According to Boltzmann equation in r²SCAN, AgCuSiTe$_{3}$ (Cc, #9) (temperature: 300) has a mean lattice thermal conductivity at 300 K by the Boltzmann equation in r2SCAN of 1.69 W/(m K), a lattice thermal conductivity in its worst direction at 300 K by the Boltzmann equation in r2SCAN of 1.60 W/(m K), a ratio of the best direction's lattice thermal conductivity to the worst's at 300 K by the Boltzmann equation in r2SCAN of 1.12, a mean width of the phonons, as a share of their frequency, at 300 K by the Boltzmann equation in r2SCAN of 2.89 % and a share of the lattice thermal conductivity that is tunnelling between modes at 300 K by the Boltzmann equation in r2SCAN of 4.80 %.
According to Boltzmann equation in r²SCAN, AgAl$_{2}$Si$_{2}$As$_{5}$ (C2, #5) (temperature: 300, grain: 50) has a mean lattice thermal conductivity at 300 K by the Boltzmann equation in r2SCAN of 9.10 W/(m K), a lattice thermal conductivity in its worst direction at 300 K by the Boltzmann equation in r2SCAN of 8.70 W/(m K), a ratio of the best direction's lattice thermal conductivity to the worst's at 300 K by the Boltzmann equation in r2SCAN of 1.08, a mean width of the phonons, as a share of their frequency, at 300 K by the Boltzmann equation in r2SCAN of 0.73 %, a share of the lattice thermal conductivity that is tunnelling between modes at 300 K by the Boltzmann equation in r2SCAN of 1.18 % and a mean lattice thermal conductivity in r2SCAN at 300 K in grains of 50 nm of 2.8 W/(m K).
Experimentally, AlTaO4 (C2/m) has a thermal conductivity of 3.9 W/(m K) (polycrystal, 94.5% dense, 298 K, laser flash with DSC heat capacity). According to Boltzmann equation in r²SCAN, aluminum tantalate (I4$_{1}$md, #109) (temperature: 300) has a mean lattice thermal conductivity at 300 K by the Boltzmann equation in r2SCAN of 10.88 W/(m K), a lattice thermal conductivity in its worst direction at 300 K by the Boltzmann equation in r2SCAN of 10.58 W/(m K), a ratio of the best direction's lattice thermal conductivity to the worst's at 300 K by the Boltzmann equation in r2SCAN of 1.04, a mean width of the phonons, as a share of their frequency, at 300 K by the Boltzmann equation in r2SCAN of 1.90 % and a share of the lattice thermal conductivity that is tunnelling between modes at 300 K by the Boltzmann equation in r2SCAN of 4.44 %.
Measurements on BN (F-43m) find a thermal conductivity of 7.4 W/(cm K) (zinc blende, 300 K, highest experimentally achieved). At the Boltzmann equation in r²SCAN+rVV10 level, boron nitride (F-43m, #216) (temperature: 300, grain: 20) shows a mean lattice thermal conductivity at 300 K by the Boltzmann equation in r2SCAN of 867.82 W/(m K), a lattice thermal conductivity in its worst direction at 300 K by the Boltzmann equation in r2SCAN of 867.82 W/(m K), a ratio of the best direction's lattice thermal conductivity to the worst's at 300 K by the Boltzmann equation in r2SCAN of 1.00, a mean width of the phonons, as a share of their frequency, at 300 K by the Boltzmann equation in r2SCAN of 0.00 %, a share of the lattice thermal conductivity that is tunnelling between modes at 300 K by the Boltzmann equation in r2SCAN of 0.00 % and a mean lattice thermal conductivity in r2SCAN with dispersion forces at 300 K in grains of 20 nm of 68.7 W/(m K).
At the Boltzmann equation in r²SCAN+rVV10 level, IrBe$_{4}$Al (F-43m, #216) (temperature: 300, grain: 20) shows a mean lattice thermal conductivity at 300 K by the Boltzmann equation in r2SCAN of 30.30 W/(m K), a lattice thermal conductivity in its worst direction at 300 K by the Boltzmann equation in r2SCAN of 30.30 W/(m K), a ratio of the best direction's lattice thermal conductivity to the worst's at 300 K by the Boltzmann equation in r2SCAN of 1.00, a mean width of the phonons, as a share of their frequency, at 300 K by the Boltzmann equation in r2SCAN of 0.60 %, a share of the lattice thermal conductivity that is tunnelling between modes at 300 K by the Boltzmann equation in r2SCAN of 0.98 % and a mean lattice thermal conductivity in r2SCAN with dispersion forces at 300 K in grains of 20 nm of 8.3 W/(m K).
According to Boltzmann equation in r²SCAN+rVV10, GaSi$_{2}$Se (P-3m1, #164) (temperature: 300) has a mean lattice thermal conductivity at 300 K by the Boltzmann equation in r2SCAN of 21.05 W/(m K), a lattice thermal conductivity in its worst direction at 300 K by the Boltzmann equation in r2SCAN of 0.96 W/(m K), a ratio of the lattice thermal conductivity in r2SCAN with dispersion forces at 300 K in the best direction to that in the worst of 32.5 and a share of the lattice thermal conductivity that is tunnelling between modes at 300 K by the Boltzmann equation in r2SCAN of 0.64 %.
According to Boltzmann equation in r²SCAN+rVV10, HgSe$_{3}$ (C2, #5) (temperature: 300) has a mean lattice thermal conductivity at 300 K by the Boltzmann equation in r2SCAN of 0.81 W/(m K), a lattice thermal conductivity in its worst direction at 300 K by the Boltzmann equation in r2SCAN of 0.68 W/(m K), a ratio of the best direction's lattice thermal conductivity to the worst's at 300 K by the Boltzmann equation in r2SCAN of 1.55, a mean width of the phonons, as a share of their frequency, at 300 K by the Boltzmann equation in r2SCAN of 3.12 % and a share of the lattice thermal conductivity that is tunnelling between modes at 300 K by the Boltzmann equation in r2SCAN of 9.60 %.
According to Boltzmann equation in r²SCAN, AgCuB$_{2}$Se$_{4}$ (I-4, #82) (temperature: 300) has a mean lattice thermal conductivity at 300 K by the Boltzmann equation in r2SCAN of 1.81 W/(m K), a lattice thermal conductivity in its worst direction at 300 K by the Boltzmann equation in r2SCAN of 1.77 W/(m K), a ratio of the best direction's lattice thermal conductivity to the worst's at 300 K by the Boltzmann equation in r2SCAN of 1.04, a mean width of the phonons, as a share of their frequency, at 300 K by the Boltzmann equation in r2SCAN of 3.03 % and a share of the lattice thermal conductivity that is tunnelling between modes at 300 K by the Boltzmann equation in r2SCAN of 11.05 %.
At the Boltzmann equation in r²SCAN+rVV10 level, Mg2CdSb2 (P42/nmc) (temperature: 300) shows a mean lattice thermal conductivity at 300 K by the Boltzmann equation in r2SCAN of 1.31 W/(m K), a lattice thermal conductivity in its worst direction at 300 K by the Boltzmann equation in r2SCAN of 1.14 W/(m K), a ratio of the best direction's lattice thermal conductivity to the worst's at 300 K by the Boltzmann equation in r2SCAN of 1.22, a mean width of the phonons, as a share of their frequency, in r2SCAN with dispersion forces at 300 K of 2.8 % and a share of the lattice thermal conductivity that is tunnelling between modes in r2SCAN with dispersion forces at 300 K of 13 %.
At the Boltzmann equation in r²SCAN+rVV10 level, Na2MgSi (P63/mmc) (temperature: 300) shows a mean lattice thermal conductivity at 300 K by the Boltzmann equation in r2SCAN of 2.88 W/(m K), a lattice thermal conductivity in its worst direction at 300 K by the Boltzmann equation in r2SCAN of 2.29 W/(m K), a ratio of the best direction's lattice thermal conductivity to the worst's at 300 K by the Boltzmann equation in r2SCAN of 1.39, a mean width of the phonons, as a share of their frequency, at 300 K by the Boltzmann equation in r2SCAN of 3.04 % and a share of the lattice thermal conductivity that is tunnelling between modes at 300 K by the Boltzmann equation in r2SCAN of 8.81 %.
According to Boltzmann equation in r²SCAN, Cs5GeAs3 (Pnma) (temperature: 300) has a mean lattice thermal conductivity at 300 K by the Boltzmann equation in r2SCAN of 0.23 W/(m K), a lattice thermal conductivity in its worst direction at 300 K by the Boltzmann equation in r2SCAN of 0.19 W/(m K), a ratio of the best direction's lattice thermal conductivity to the worst's at 300 K by the Boltzmann equation in r2SCAN of 1.46, a mean width of the phonons, as a share of their frequency, in r2SCAN at 300 K of 6.8 % and a share of the lattice thermal conductivity that is tunnelling between modes in r2SCAN at 300 K of 54 %.
According to Boltzmann equation in r²SCAN+rVV10, KAlSn$_{5}$ (P1, #1) (temperature: 300) has a mean lattice thermal conductivity at 300 K by the Boltzmann equation in r2SCAN of 0.73 W/(m K), a lattice thermal conductivity in its worst direction at 300 K by the Boltzmann equation in r2SCAN of 0.62 W/(m K), a ratio of the best direction's lattice thermal conductivity to the worst's at 300 K by the Boltzmann equation in r2SCAN of 1.36, a mean width of the phonons, as a share of their frequency, at 300 K by the Boltzmann equation in r2SCAN of 3.99 % and a share of the lattice thermal conductivity that is tunnelling between modes at 300 K by the Boltzmann equation in r2SCAN of 11.95 %.
At the Boltzmann equation in r²SCAN+rVV10 level, MgGe2P2Cl2 (R-3m) (temperature: 300) shows a mean lattice thermal conductivity at 300 K by the Boltzmann equation in r2SCAN of 16.87 W/(m K), a lattice thermal conductivity in its worst direction at 300 K by the Boltzmann equation in r2SCAN of 0.89 W/(m K), a ratio of the lattice thermal conductivity in r2SCAN with dispersion forces at 300 K in the best direction to that in the worst of 28.0, a mean width of the phonons, as a share of their frequency, in r2SCAN with dispersion forces at 300 K of 1.1 % and a share of the lattice thermal conductivity that is tunnelling between modes at 300 K by the Boltzmann equation in r2SCAN of 1.00 %.
At the Boltzmann equation in r²SCAN level, Sn$_{2}$GeTe$_{3}$ (P3m1, #156) (temperature: 300) shows a mean lattice thermal conductivity at 300 K by the Boltzmann equation in r2SCAN of 1.13 W/(m K), a lattice thermal conductivity in its worst direction at 300 K by the Boltzmann equation in r2SCAN of 0.80 W/(m K), a ratio of the best direction's lattice thermal conductivity to the worst's at 300 K by the Boltzmann equation in r2SCAN of 1.63, a mean width of the phonons, as a share of their frequency, at 300 K by the Boltzmann equation in r2SCAN of 3.98 % and a share of the lattice thermal conductivity that is tunnelling between modes at 300 K by the Boltzmann equation in r2SCAN of 16.34 %.
According to Boltzmann equation in r²SCAN, zinc metaborate (I-4, #82) (temperature: 300) has a mean lattice thermal conductivity at 300 K by the Boltzmann equation in r2SCAN of 28.93 W/(m K), a lattice thermal conductivity in its worst direction at 300 K by the Boltzmann equation in r2SCAN of 28.48 W/(m K), a ratio of the best direction's lattice thermal conductivity to the worst's at 300 K by the Boltzmann equation in r2SCAN of 1.02, a mean width of the phonons, as a share of their frequency, at 300 K by the Boltzmann equation in r2SCAN of 0.98 % and a share of the lattice thermal conductivity that is tunnelling between modes at 300 K by the Boltzmann equation in r2SCAN of 0.77 %.
At the Boltzmann equation in r²SCAN level, Y$_{2}$Sc$_{2}$Te$_{3}$Se$_{2}$S$_{2}$ (P-1, #2) (temperature: 300) shows a mean lattice thermal conductivity at 300 K by the Boltzmann equation in r2SCAN of 1.99 W/(m K), a lattice thermal conductivity in its worst direction at 300 K by the Boltzmann equation in r2SCAN of 1.10 W/(m K), a ratio of the best direction's lattice thermal conductivity to the worst's at 300 K by the Boltzmann equation in r2SCAN of 2.35 and a share of the lattice thermal conductivity that is tunnelling between modes at 300 K by the Boltzmann equation in r2SCAN of 7.57 %.
Experiment gives Mg2Sn (Fm-3m) a thermal conductivity of 5.9 W/(m K) (300 K). According to Boltzmann equation in r²SCAN+rVV10, antifluorite magnesium stannide (temperature: 300) has a mean lattice thermal conductivity at 300 K by the Boltzmann equation in r2SCAN of 8.63 W/(m K), a lattice thermal conductivity in its worst direction at 300 K by the Boltzmann equation in r2SCAN of 8.63 W/(m K), a ratio of the best direction's lattice thermal conductivity to the worst's at 300 K by the Boltzmann equation in r2SCAN of 1.00, a mean width of the phonons, as a share of their frequency, in r2SCAN with dispersion forces at 300 K of 1.1 % and a share of the lattice thermal conductivity that is tunnelling between modes at 300 K by the Boltzmann equation in r2SCAN of 2.18 %.
According to Boltzmann equation in r²SCAN, CaPt$_{3}$O$_{6}$ (Cmmm, #65) (temperature: 300, grain: 1000) has a mean lattice thermal conductivity at 300 K by the Boltzmann equation in r2SCAN of 42.65 W/(m K), a lattice thermal conductivity in its worst direction at 300 K by the Boltzmann equation in r2SCAN of 35.36 W/(m K), a ratio of the best direction's lattice thermal conductivity to the worst's at 300 K by the Boltzmann equation in r2SCAN of 1.42, a mean width of the phonons, as a share of their frequency, at 300 K by the Boltzmann equation in r2SCAN of 0.60 %, a share of the lattice thermal conductivity that is tunnelling between modes at 300 K by the Boltzmann equation in r2SCAN of 0.00 % and a mean lattice thermal conductivity in grains of 1000 nm at 300 K by the Boltzmann equation in r2SCAN of 33.30 W/(m K).
At the Boltzmann equation in r²SCAN level, silver indium molybdate (P2/c, #13) (temperature: 300) shows a mean lattice thermal conductivity at 300 K by the Boltzmann equation in r2SCAN of 2.13 W/(m K), a lattice thermal conductivity in its worst direction at 300 K by the Boltzmann equation in r2SCAN of 1.45 W/(m K), a ratio of the best direction's lattice thermal conductivity to the worst's at 300 K by the Boltzmann equation in r2SCAN of 2.26, a mean width of the phonons, as a share of their frequency, in r2SCAN at 300 K of 2.7 % and a share of the lattice thermal conductivity that is tunnelling between modes in r2SCAN at 300 K of 19 %.
Experimentally, CdS (P63mc) has a thermal conductivity of 15.91 W/(m K) (298 K). According to Boltzmann equation in r²SCAN, zinc-blende CdS (F-43m) (temperature: 300) has a mean lattice thermal conductivity at 300 K by the Boltzmann equation in r2SCAN of 15.02 W/(m K), a lattice thermal conductivity in its worst direction at 300 K by the Boltzmann equation in r2SCAN of 15.02 W/(m K), a ratio of the best direction's lattice thermal conductivity to the worst's at 300 K by the Boltzmann equation in r2SCAN of 1.00, a mean width of the phonons, as a share of their frequency, in r2SCAN at 300 K of 0.8 % and a share of the lattice thermal conductivity that is tunnelling between modes at 300 K by the Boltzmann equation in r2SCAN of 0.69 %.
According to Boltzmann equation in r²SCAN, MgAl$_{2}$SiO$_{6}$ (R3, #146) (temperature: 300, grain: 20) has a mean lattice thermal conductivity at 300 K by the Boltzmann equation in r2SCAN of 24.20 W/(m K), a lattice thermal conductivity in its worst direction at 300 K by the Boltzmann equation in r2SCAN of 22.94 W/(m K), a ratio of the best direction's lattice thermal conductivity to the worst's at 300 K by the Boltzmann equation in r2SCAN of 1.08, a mean width of the phonons, as a share of their frequency, at 300 K by the Boltzmann equation in r2SCAN of 0.87 %, a share of the lattice thermal conductivity that is tunnelling between modes at 300 K by the Boltzmann equation in r2SCAN of 1.94 % and a mean lattice thermal conductivity in r2SCAN at 300 K in grains of 20 nm of 8.5 W/(m K).
As measured, Gd2O3 (Ia-3) has a thermal conductivity of 0.1 W/(cm K). At the Boltzmann equation in r²SCAN level, gadolinium oxide (R-3c, #167) (temperature: 300) (remark: without scattering by spins) shows a mean lattice thermal conductivity at 300 K by the Boltzmann equation in r2SCAN of 10.29 W/(m K), a lattice thermal conductivity in r2SCAN at 300 K in the worst direction of 9.10 W/(m K) and a ratio of the best direction's lattice thermal conductivity to the worst's at 300 K by the Boltzmann equation in r2SCAN of 1.19.
According to Boltzmann equation in r²SCAN+rVV10, ordered Mg$_{0.8}$Cd$_{0.2}$Sb$_{2}$ (I4$_{1}$, #80) (temperature: 300) has a mean lattice thermal conductivity at 300 K by the Boltzmann equation in r2SCAN of 2.12 W/(m K), a lattice thermal conductivity in its worst direction at 300 K by the Boltzmann equation in r2SCAN of 1.89 W/(m K), a ratio of the best direction's lattice thermal conductivity to the worst's at 300 K by the Boltzmann equation in r2SCAN of 1.36, a mean width of the phonons, as a share of their frequency, at 300 K by the Boltzmann equation in r2SCAN of 1.35 % and a share of the lattice thermal conductivity that is tunnelling between modes at 300 K by the Boltzmann equation in r2SCAN of 6.62 %.
At the Boltzmann equation in r²SCAN level, BeAlB$_{3}$O$_{7}$ (P-43m, #215) (temperature: 300) shows a mean lattice thermal conductivity at 300 K by the Boltzmann equation in r2SCAN of 57.93 W/(m K), a lattice thermal conductivity in its worst direction at 300 K by the Boltzmann equation in r2SCAN of 57.93 W/(m K), a ratio of the best direction's lattice thermal conductivity to the worst's at 300 K by the Boltzmann equation in r2SCAN of 1.00, a mean width of the phonons, as a share of their frequency, at 300 K by the Boltzmann equation in r2SCAN of 0.28 % and a share of the lattice thermal conductivity that is tunnelling between modes at 300 K by the Boltzmann equation in r2SCAN of 3.07 %.
According to Boltzmann equation in r²SCAN, Pb$_{4}$Sn$_{2}$TaSbO$_{13}$ (C2, #5) (temperature: 300) has a mean lattice thermal conductivity at 300 K by the Boltzmann equation in r2SCAN of 0.94 W/(m K), a lattice thermal conductivity in its worst direction at 300 K by the Boltzmann equation in r2SCAN of 0.91 W/(m K), a ratio of the best direction's lattice thermal conductivity to the worst's at 300 K by the Boltzmann equation in r2SCAN of 1.09, a mean width of the phonons, as a share of their frequency, at 300 K by the Boltzmann equation in r2SCAN of 6.84 % and a share of the lattice thermal conductivity that is tunnelling between modes at 300 K by the Boltzmann equation in r2SCAN of 72.11 %.
At the Boltzmann equation in r²SCAN level, K6Cd3V4S16 (I-43d) (temperature: 300) shows a mean lattice thermal conductivity at 300 K by the Boltzmann equation in r2SCAN of 0.48 W/(m K), a lattice thermal conductivity in its worst direction at 300 K by the Boltzmann equation in r2SCAN of 0.48 W/(m K), a ratio of the best direction's lattice thermal conductivity to the worst's at 300 K by the Boltzmann equation in r2SCAN of 1.00, a mean width of the phonons, as a share of their frequency, in r2SCAN at 300 K of 6.8 % and a share of the lattice thermal conductivity that is tunnelling between modes in r2SCAN at 300 K of 47 %.
According to Boltzmann equation in r²SCAN, MgGa2GeN4 (Pmn21) (temperature: 300) has a mean lattice thermal conductivity at 300 K by the Boltzmann equation in r2SCAN of 92.50 W/(m K), a lattice thermal conductivity in r2SCAN at 300 K in the worst direction of 89.0 W/(m K), a ratio of the best direction's lattice thermal conductivity to the worst's at 300 K by the Boltzmann equation in r2SCAN of 1.08, a mean width of the phonons, as a share of their frequency, at 300 K by the Boltzmann equation in r2SCAN of 0.43 % and a share of the lattice thermal conductivity that is tunnelling between modes at 300 K by the Boltzmann equation in r2SCAN of 0.17 %.
According to Boltzmann equation in r²SCAN+rVV10, ZnBe$_{2}$Se$_{3}$ (P3m1, #156) (temperature: 300, grain: 20) has a mean lattice thermal conductivity at 300 K by the Boltzmann equation in r2SCAN of 24.77 W/(m K), a lattice thermal conductivity in its worst direction at 300 K by the Boltzmann equation in r2SCAN of 16.92 W/(m K), a ratio of the best direction's lattice thermal conductivity to the worst's at 300 K by the Boltzmann equation in r2SCAN of 1.70, a mean width of the phonons, as a share of their frequency, at 300 K by the Boltzmann equation in r2SCAN of 0.54 %, a share of the lattice thermal conductivity that is tunnelling between modes at 300 K by the Boltzmann equation in r2SCAN of 0.37 % and a mean lattice thermal conductivity in r2SCAN with dispersion forces at 300 K in grains of 20 nm of 5.4 W/(m K).
At the Boltzmann equation in r²SCAN+rVV10 level, InGa$_{2}$AlSb$_{4}$ (I-42m, #121) (temperature: 300) shows a mean lattice thermal conductivity at 300 K by the Boltzmann equation in r2SCAN of 17.35 W/(m K), a lattice thermal conductivity in its worst direction at 300 K by the Boltzmann equation in r2SCAN of 15.58 W/(m K), a ratio of the best direction's lattice thermal conductivity to the worst's at 300 K by the Boltzmann equation in r2SCAN of 1.17, a mean width of the phonons, as a share of their frequency, at 300 K by the Boltzmann equation in r2SCAN of 0.57 % and a share of the lattice thermal conductivity that is tunnelling between modes at 300 K by the Boltzmann equation in r2SCAN of 0.58 %.
At the Boltzmann equation in r²SCAN level, HfZr$_{2}$Ta$_{2}$O$_{11}$ (C2, #5) (temperature: 300) shows a mean lattice thermal conductivity at 300 K by the Boltzmann equation in r2SCAN of 7.39 W/(m K), a lattice thermal conductivity in r2SCAN at 300 K in the worst direction of 2.19 W/(m K), a ratio of the lattice thermal conductivity in r2SCAN at 300 K in the best direction to that in the worst of 4.6, a mean width of the phonons, as a share of their frequency, in r2SCAN at 300 K of 2.3 % and a share of the lattice thermal conductivity that is tunnelling between modes at 300 K by the Boltzmann equation in r2SCAN of 7.80 %.
At the Boltzmann equation in r²SCAN level, LiCaAlSb2 (P3m1) (temperature: 300, grain: 50) shows a mean lattice thermal conductivity at 300 K by the Boltzmann equation in r2SCAN of 5.45 W/(m K), a lattice thermal conductivity in its worst direction at 300 K by the Boltzmann equation in r2SCAN of 4.10 W/(m K), a ratio of the best direction's lattice thermal conductivity to the worst's at 300 K by the Boltzmann equation in r2SCAN of 1.49, a mean width of the phonons, as a share of their frequency, at 300 K by the Boltzmann equation in r2SCAN of 1.32 %, a share of the lattice thermal conductivity that is tunnelling between modes at 300 K by the Boltzmann equation in r2SCAN of 0.91 % and a mean lattice thermal conductivity in r2SCAN at 300 K in grains of 50 nm of 2.8 W/(m K).
According to Boltzmann equation in r²SCAN+rVV10, Au$_{3}$TaTe$_{4}$ (P-43m, #215) (temperature: 300) has a mean lattice thermal conductivity at 300 K by the Boltzmann equation in r2SCAN of 1.81 W/(m K), a lattice thermal conductivity in its worst direction at 300 K by the Boltzmann equation in r2SCAN of 1.81 W/(m K), a ratio of the best direction's lattice thermal conductivity to the worst's at 300 K by the Boltzmann equation in r2SCAN of 1.00, a mean width of the phonons, as a share of their frequency, at 300 K by the Boltzmann equation in r2SCAN of 3.00 % and a share of the lattice thermal conductivity that is tunnelling between modes at 300 K by the Boltzmann equation in r2SCAN of 3.00 %.